DFT results

## InAl3P3Sb (R3m), (11-20) facet, 10.1 Å film
LDA results
electron affinity (EA): 4.6 eV

## InGa6AlSb8 (P1), neutral In-on-Ga antisite (site 6 of 6), 32-atom cell, from the pure elements
WC results
remark: doubtful: it includes the strain energy of another functional's geometry
defect formation energy: 0.2 eV

## RbLaW2O8 (C2/m)
DD-RSH-CAM results
calculated largest energy gap near the Fermi level: 6.822 eV
calculated ε(lowest unoccupied) − ε(highest occupied): 6.822 eV

## Fe5CoPt4 (Pmmm)
r2SCAN results
DOS within ~0.4 eV of EF: 0.671 states/eV per atom
degree of spin polarisation around EF: -63.91 %
maximum site-projected spin moment: 3.319 Bohr magnetons

## LaRuIrB2 (I-4m2)
PET-OMat-S (machine-learned potential) results
volume per atom: 16 Å^3/atom

## triclinic CuWO4
HSE06 results
remark: not the ground state; doubtful
calculated largest energy gap near the Fermi level: 2.929 eV
measured: band gap = 2.3 eV (triclinic, wolframite-related, 300 K, optical absorption)

## PtS (P42/m), Lu_Pt (site 1 of 3), 1 in 16
HSE06 results
calculated largest energy gap near the Fermi level: 0.914 eV
calculated ε(lowest unoccupied) − ε(highest occupied): 0.000 eV
measured: undoped PtS (P42/mmc): band gap = 0.64 eV (thermal gap)

## RuIn3 (Pnma)
r2SCAN results
length of lattice vector a: 7.336 Å
b lattice parameter: 8.521 Å
c: 5.297 Å
density: 8.936 g/cm^3
avg. NN distance rNN: 2.725 Å
separation of the closest pair of atoms: 2.708 Å